DFT results

With DFT-r2SCAN, we obtain for rhombohedral AcThN$_2$ (R-3m) an atomic volume of 19.0 Å³ per atom.
Calculations on tetragonal RbAcMo$_2$O$_8$ (I-4) with DFT-PBEsol yield an atomic volume of 15.8 Å³ per atom.
With DFT-r2SCAN, we obtain for ZnSiO$_3$ ilmenite an atomic volume of 9.0 Å³ per atom. As measured, ZnSiO3 (C2/c) has a volume of 11.05 Å³/atom (diffraction).
With r²SCAN+rVV10, we obtain for BiPtI (P-3m1) an atomic volume of 28.7 Å³ per atom.
Calculations on rhombohedral NaYPo$_2$ (R-3m) with r²SCAN+rVV10 yield an atomic volume of 33.4 Å³ per atom.
Calculations on trigonal Ga$_4$As (P-3m1) with DFT-r2SCAN yield an atomic volume of 22.2 Å³ per atom.
Calculations on monoclinic Nd$_2$Ta$_2$O$_7$Cl$_2$ (C2/m) with DFT-r2SCAN yield an atomic volume of 14.7 Å³ per atom.
With r²SCAN+rVV10, we obtain for orthorhombic KCl$_3$ (Pnma) an atomic volume of 26.4 Å³ per atom.